Computed values

crystal & symmetry & theory & remark & result & measured \\
\hline
KAsH2 & Pmmn & HSE06 & - & calculated E$_{g}$^dir 2.52 eV; bandgap calculated with spin–orbit coupling (SOC) 2.53 eV & - \\
Cs2CeHo2Se6 & C2/m & HSE06 & 4f levels left out & calculated E$_{g}$^dir 2.10 eV & - \\
Ca$_{3}$LiO$_{6}$Os & #167 & HSE06 & - & calculated E$_{g}$^dir 2.71 eV & - \\
C$_{9}$H$_{21}$CuIN$_{3}$ & #2 & HSE06 & - & calculated E$_{g}$^dir 4.23 eV; bandgap calculated with spin–orbit coupling (SOC) 4.17 eV; calculated E$_{g}$^dir (with SOC) 4.20 eV & - \\
hexagonal Al$_{2}$O$_{4}$Sr & #173 & HSE06 & - & calculated E$_{g}$^dir 5.83 eV; bandgap calculated with spin–orbit coupling (SOC) 5.83 eV & Al2O4Sr (P21): band gap = 6.5 eV \\
AgBr$_{8}$Mn$_{2}$Tl & #147 & HSE06 & - & calculated E$_{g}$^dir 0.41 eV & - \\
FeGa2VO6 & C2/c & HSE06 & - & calculated E$_{g}$^dir 1.38 eV & - \\
Cl$_{2}$CoCu$_{3}$F$_{6}$ & #12 & r2SCAN+U & - & calculated E$_{g}$^dir 1.70 eV & - \\